Computed values

When SnGe3 (P-3m1, no. 164) is calculated with GGA-PBEsol (remark: without LO-TO splitting), the top optical phonon is 270 cm-1.
We ran EAM (force field) on NiAl7 (Cmmm) and found that its volume is 16 Å³/atom.
We ran GGA-PBEsol on GaIn3As3Sb (Pmm2) (remark: doubtful) and found that its shear modulus (Hill average) is 24.78 GPa, its Young's modulus (Hill average) is 64.51 GPa, its Poisson's ratio (Hill average) is 0.302, its Vickers hardness (empirical estimate) is 3.742 GPa, its longitudinal speed of sound in a polycrystal is 3.955 km/s and its transverse speed of sound in a polycrystal is 2.108 km/s.
When β-tin-type InSb (I-4m2) is calculated with r2SCAN meta-GGA, the density of states within about 0.2 eV of the Fermi level is 0.385 states/eV per atom and the mean Fermi velocity is 12.56 10⁵ m/s.
When SiPCl (P1, no. 1) (uniaxial strain ε = -1.6% along [001]) is calculated with r2SCAN+D3(BJ), the volume is 26 Å³/atom.
When Si7C (P3m1, no. 156) (uniaxial strain ε = +0.8% along [11-20]) is calculated with r2SCAN meta-GGA, the density of states at the Fermi level is 0.055 states/eV per atom.
When Al3P2Sb (P3m1, no. 156) is calculated with GGA-PBEsol (remark: doubtful: the gap is so narrow that the bands may be crossed or inverted), the theoretical band gap is 0.1 eV.
When Pt5Fe4Mn (P2/m, no. 10) is calculated with MACE-MPA-0 (machine-learned potential) (remark: not the ground state; without LO-TO splitting), the top optical phonon is 234 cm-1.
When zinc phosphide (Pn-3m, no. 224) is calculated with GGA-PBE (remark: doubtful), the density of states within about 0.2 eV of the Fermi level is 0.129 states/eV per atom.
When vacancy-ordered double perovskite cesium hexachloroplumbate(IV) (at p = 3 GPa) is calculated with GLLB-SC, the theoretical band gap is 2.5 eV.
We ran GGA-PBEsol on orthorhombic tridymite (silica) (C222_1, no. 20) and found that its volume is 15 Å³/atom. When it is measured, the volume is 15.08 Å³/atom (diffraction).
We ran DFT-LDA on Sb2Se2Te (R-3m) (+1% biaxial strain in the (0001) plane) and found that its energy relative to the unstrained cell is 1.530 meV/atom and its mean in-plane stress, positive in tension is 0.878 GPa.
We ran HSEsol on HfTi3O8 (I-42m) (on the lattice of HfZr3O8) and found that its theoretical smallest direct gap is 3.641 eV.
We ran PET-OMat-S (machine-learned potential) on Al2NP (P3m1, no. 156) (at p = 10 GPa) and found that its volume is 14 Å³/atom.
We ran GGA-PBEsol on strontium lanthanum gallate (I4mm, no. 107) ((110) biaxial strain, ε = +1%) and found that its energy relative to the unstrained cell is 2.090 meV/atom and its mean in-plane stress, positive in tension is 2.708 GPa.
We ran GGA-PBEsol on Al2Ga2NAs3 (P-4m2, no. 115) and found that its density is 4.780 g/cm³, its mean distance to the nearest neighbour is 2.269 Å, its lattice constant a is 3.813 Å, its lattice constant c is 10.33 Å and its mean distance from the N site to its 4 nearest neighbours is 2.047 Å.
We ran r2SCAN meta-GGA on SnSi5C4Ge2 (Cm) and found that its energy of formation is 0.3 eV/atom.
When Mg2CdZnS4 (P3m1) (on the lattice of Mg2CdZnSe4) is calculated with PW91, the mean electron mass is 0.19 m_e.
We ran GGA-PBE on NiTi3Si4 (Pmm2, no. 25) (at p = 16 GPa) and found that its volume is 13 Å³/atom.
We ran GGA-PBEsol on an atomically thin sheet of MnPO3 (remark: not the ground state) and found that its largest spin moment on one atom is 4.189 μB.
We ran r2SCAN meta-GGA on IrRu3 (Pmm2, no. 25) ((010) biaxial strain, ε = +0.75%) and found that its lattice constant a is 2.736 Å, its lattice constant b is 4.276 Å, its lattice constant c is 4.744 Å, its density is 14.83 g/cm³, its mean distance to the nearest neighbour is 2.656 Å and its shortest distance from Ir to its first shell of neighbours is 2.661 Å.
When CuLiH2 (I-42d, no. 122) is calculated with DFT-LDA, the theoretical smallest direct gap is 2.508 eV.
When Al3As2Sb (Imm2, no. 44) (uniaxial strain ε = -1% along [010]) is calculated with GGA-PBEsol, the lattice constant a is 4.135 Å, the lattice constant b is 12.27 Å, the lattice constant c is 5.863 Å, the density is 3.937 g/cm³, the mean distance to the nearest neighbour is 2.486 Å and the shortest distance from As to its first shell of neighbours is 2.458 Å.
When In2SeS (R3m, no. 160) is calculated with DFT-LDA, the energy of formation is -0.5 eV/atom.